Calculated properties

Formula & Space group & System & Functional & Remark & Result & expt. \\
\hline
MnGe4S5 & I4 & using the MnGe4Se5 cell parameters & LDA & - & largest local magnetic moment (spin contribution) 4.054 μ_B & - \\
PbVO2 & R-3m & - & r²SCAN & doubtful: two programs disagree under PBEsol & largest local magnetic moment (spin contribution) 1.753 μ_B & - \\
GdKTe2 & R-3m & - & LDA & - & largest local magnetic moment (spin contribution) 6.902 μ_B & - \\
PuNaCO5 & P63/mmc & +1.2% (11-20) biaxial strain & HSE06 & - & largest local magnetic moment (spin contribution) 2.431 μ_B & - \\
CeK3As2S8 & P21/c & - & HSEsol & - & largest local magnetic moment (spin contribution) 0.975 μ_B & - \\
MnS2 & R-3m & - & HSE06 & - & largest local magnetic moment (spin contribution) 3.371 μ_B & MnS2 (pyrite, Pa-3): ordered moment = 5 μB (for Mn) \\
alpha-MnMoO4-type CrVO4 & C2/m & at 4.5 GPa & EV93 & - & largest local magnetic moment (spin contribution) 2.707 μ_B & CrVO4 (Cmcm) at ambient pressure: ordered moment = 2.1 μB (powder, for Cr, 4.2 K, low-resolution neutron diffraction) \\
OsRb3O4 & I4/mmm & - & PBEsol+SOC & - & largest local magnetic moment (spin contribution) 0.553 μ_B; largest magnitude of the atomic orbital moment μL 0.336 μ_B & - \\
V2TiK6F18 & P-3m1 & - & r²SCAN & - & largest local magnetic moment (spin contribution) 0.970 μ_B & - \\
Ba2Fe2O5 & P4/mmm & spins up-down-up-down & HSE06 & - & largest local magnetic moment (spin contribution) 3.788 μ_B & BaFeO2.5 (monoclinic vacancy-ordered perovskite, P21/c): ordered moment = 4.2 μB (for Fe, 300 K, neutron powder diffraction) \\
OsBaF6 & R-3m & pressurized to 2.5 GPa & HSE06 & doubtful: the result may have an error that comes from the set-up or the analysis & largest local magnetic moment (spin contribution) 1.237 μ_B & - \\
Ni4VZr2Si4 & Imm2 & - & HSE06 & - & largest local magnetic moment (spin contribution) 1.791 μ_B & - \\
MnTlAgTe2 & F222 & pressurized to 1 GPa & HSE06 & - & largest local magnetic moment (spin contribution) 4.420 μ_B & - \\
VTi2HfO8 & C222 & +1.6% (100) biaxial strain, out-of-plane dimension fixed & HSE06 & - & largest local magnetic moment (spin contribution) 0.962 μ_B & - \\
IrBa3O6 & C2/m & - & HSE06 & - & largest local magnetic moment (spin contribution) 1.721 μ_B & - \\
Cr2BaO5 & Pmmn & - & r2SCAN+rVV10 & - & largest local magnetic moment (spin contribution) 1.585 μ_B & - \\
Mn2PbF6 & P-31m & opposite spins on successive (11-20) layers & r²SCAN & - & largest local magnetic moment (spin contribution) 4.605 μ_B; total energy relative to the ferromagnetically initialized calculation 2.56 meV per Mn atom & - \\
Mn2Ag2NiO6 & R3 & - & r²SCAN & - & largest local magnetic moment (spin contribution) 2.839 μ_B & - \\
gadolinium orthoniobate (GdNbO4) & I41/a & +2.4% (001) biaxial strain & HSE06 & - & largest local magnetic moment (spin contribution) 6.845 μ_B & - \\
Ag2NiPd9 & P4/mmm & -3% (001) biaxial strain, out-of-plane dimension fixed & r²SCAN & doubtful: the k-mesh, or the interpolation on it, may be too coarse & largest local magnetic moment (spin contribution) 1.018 μ_B & - \\
Co3Al2 & P4/mmm & - & GGA-PBEsol & - & largest local magnetic moment (spin contribution) 1.780 μ_B & - \\
Pb2FeTaO6 & Pmm2 & - & r2SCAN+SOC & not the ground state & largest local magnetic moment (spin contribution) 4.122 μ_B; largest magnitude of the atomic orbital moment μL 0.013 μ_B & Pb2FeTaO6 (alloy, R3m): ordered moment = 3.08 μB (for Fe, 10 K, neutron powder diffraction) \\
barium ferroniobate (Ba2FeNbO6) & Fm-3m & - & mBEEF & not the ground state & largest local magnetic moment (spin contribution) 4.131 μ_B & - \\
MoCs2OBr5 & I4mm & - & HSE06 & - & largest local magnetic moment (spin contribution) 0.912 μ_B & - \\